Calculated properties

Crystal, Space group, System, Method, Remark, Result, experiment
Li2O, #166, "nitrogen substituting for oxygen, under +2% of biaxial strain in the (111) plane, 25% N", rSCAN, -, net magnetic moment of the simulation cell (spin only) 1 μB; largest on-site spin moment 0.648 μB, -
Mg2Sn3O8, #186, -, LDA, -, calculated largest eigenvalue gap in the neighborhood of the Fermi level 2.109 eV; calculated electronic gap between occupied and empty levels 2.109 eV, -
HfMnGe, P-62m, "(10-10) surface, 22.6 Å film", SevenNet-0 (machine-learned potential), -, surface formation energy 1.92 J/m^2, -
alpha-MoO3, -, "2D form, 1 layer", LDA, -, VBM depth below vacuum 8.56 eV, MoO3 (Pnma): ionisation energy = 9.5 eV
Zn2Cd4Se3Te3, #8, -, Stillinger-Weber (force field), -, VRH shear modulus G 26.62 GPa; VRH-averaged elastic modulus E 68.81 GPa; frequency of the highest optical mode at Γ in the computed cell 298.8 cm-1; alloy formation enthalpy from the P3m1 parent compounds Cd2SeTe and Zn2SeTe 5.138 meV/atom, -
Cd6TeS3Se2, #8, -, SevenNet-l3i5 (machine-learned potential), -, transverse elastic wave velocity in the polycrystal 1.657 km/s; Debye temperature from elastic wave velocities 181.0 K, -
TiN, -, "(001) face, 12.6 Å film", LDA, -, WF 3.21 eV, TiN (Fm-3m): work function = 4.5 eV (approximate value)
Hf2ZrSSe5, #8, -, PBE+D3(BJ), doubtful: the gap is so narrow that the bands may be inverted, conduction-band effective mass 0.43 m_0, -
MoSi4C5, #156, "nitrogen substituting for carbon (site 5 of 5), 20% N", r²SCAN, -, unit-cell parameter a 3.047 angstrom; cell length c 13.20 angstrom; mean distance between the dopant and its 4 nearest neighbours 2.024 angstrom; volumetric strain based on volume per atom -2.369 %, -
GeSb2Se2Te2, #160, "neutral selenium vacancy (6-fold site), 28-atom cell, from the pure elements", PBE, doubtful: it includes the strain energy of another functional's geometry, E_f 1.61 eV, -
CsSbS2, P21/c, -, PBE, -, unit-cell parameter a 7.955 angstrom; lattice parameter b 9.910 angstrom; cell length c 7.212 angstrom; cell angle beta (conventional cell) 102.3 degrees, "a = 7.715, c = 7.059 Å (structure determination, on the paper's own axes)"
TiW, #65, "(010) face, 11.4 Å film", PBE, -, mean NN distance 2.703 angstrom; separation of the film's two opposite outermost atomic planes 9.241 angstrom; minimum interatomic distance 2.636 angstrom, -
Pb3ZrTi2O9, #35, "neutral antisite zirconium on the titanium sublattice, 30-atom cell", PBEsol, -, average outward relaxation of the first-neighbor shell around the defect 0.106 angstrom; max. displacement of host atoms 0.157 angstrom, -
BiSI, #62, "(010) face, 6.2 Å film", PBE, -, calculated direct band gap 1.619 eV, bulk BiSI (Pnma): smallest direct gap = 1.63 eV (room-temperature photoluminescence peak)
B3N2P, #44, "(100) face, 8.3 Å film", rSCAN, -, E_vac − E_CBM 4.18 eV, -
Cs2AgBiBr6, Fm-3m, -, PBE, doubtful: it includes the strain energy of another functional's geometry, enthalpy of formation -1.22 eV/atom, -
KRbSn2O3, R-3m, -, PBE, -, Debye temperature from elastic wave velocities 246.9 K, -
rutile MoO2, #136, "(100) face, 4.6 Å film", PBE, -, WF 4.21 eV, "MoO2 (monoclinic distorted rutile, P21/c): work function = 5.15 eV (VLEED)"
Hf2TiC3, #10, "molybdenum substituting for titanium, 1 in 4", PBEsol, -, unit-cell parameter a 4.517 angstrom; lattice parameter b 4.511 angstrom; cell length c 7.134 angstrom; mean distance between the dopant and its 6 nearest neighbours 2.237 angstrom; volumetric strain based on volume per atom -0.266 %, -
rutile-type CaBr2, -, "(001) face, 11.0 Å film", SCAN, doubtful: it includes the strain energy of another functional's geometry, surface formation energy 0.39 J/m^2, -
alpha-Sn, -, "(001) face, 9.8 Å film, hydrogen-capped", PBEsol, -, E_vac − E_CBM 4.18 eV, -
LiCrPBr, #156, -, PBEsol, -, Debye temperature from elastic wave velocities 346.1 K, -
Hf2ZrSnSe8, -, 2D form, PBEsol, doubtful: the cell and its end members may not have kept one structure, mixing energy relative to isostructural Hf3ZrSe8 and ZrSn3Se8 sheets 22.77 meV/atom, -
Hf8Al3Ge, #89, -, PBEsol, -, DOS within ~0.4 eV of E_F 0.839 states/eV per atom, -